First-principles data

cubic Na<sub>3</sub>OCl in Pm-3m by DFT-r2SCAN → average volume per atom 18 Å^3/atom; vs experiment: volume = 18.18 Å³/atom (diffraction)
triclinic vanadium(IV) oxide in P-1 by r²SCAN+U → average volume per atom 11 Å^3/atom; vs experiment: VO2 (P21/c): volume = 9.84 Å³/atom (diffraction)
triclinic BaIn(BF<sub>4</sub>)F<sub>2</sub> in P1 by r²SCAN+rVV10 → average volume per atom 15 Å^3/atom
elpasolite-type (NH<sub>4</sub>)<sub>2</sub>NaGaF<sub>6</sub> by DFT-r2SCAN → average volume per atom 8 Å^3/atom
fluorite plutonia by DFT-r2SCAN → average volume per atom 13 Å^3/atom; vs experiment: volume = 13.09 Å³/atom (diffraction)
AgScSnS4 in Imma by DFT-r2SCAN → average volume per atom 22 Å^3/atom
monoclinic Ag<sub>2</sub>Al<sub>2</sub>SeS<sub>3</sub> in C2 by DFT-r2SCAN → average volume per atom 22 Å^3/atom
Cs2U2O7 in C2/m by DFT-r2SCAN → average volume per atom 20 Å^3/atom
orthorhombic lithium titanium oxyphosphate by DFT-r2SCAN → average volume per atom 11 Å^3/atom; vs experiment: volume = 10.67 Å³/atom (diffraction)
orthorhombic BiInS<sub>3</sub> in Ama2 by r²SCAN+rVV10 → average volume per atom 25 Å^3/atom
Ba2Fe2N3 in Cmce by DFT-r2SCAN → average volume per atom 18 Å^3/atom
orthorhombic AuTe₂I in Pmma by r²SCAN+rVV10 → average volume per atom 31 Å^3/atom; vs experiment: volume = 30.24 Å³/atom (diffraction)
monoclinic BiGeTe<sub>3</sub> in C2/m by r²SCAN+rVV10 → average volume per atom 32 Å^3/atom
orthorhombic Ba<sub>2</sub>Ga<sub>2</sub>O<sub>5</sub> in Imma by DFT-r2SCAN → average volume per atom 14 Å^3/atom
Ba2HoInSe5 in Cmc21 by r²SCAN+rVV10 → average volume per atom 30 Å^3/atom
orthorhombic SrScO(BO<sub>3</sub>) in Pnma by DFT-r2SCAN → average volume per atom 13 Å^3/atom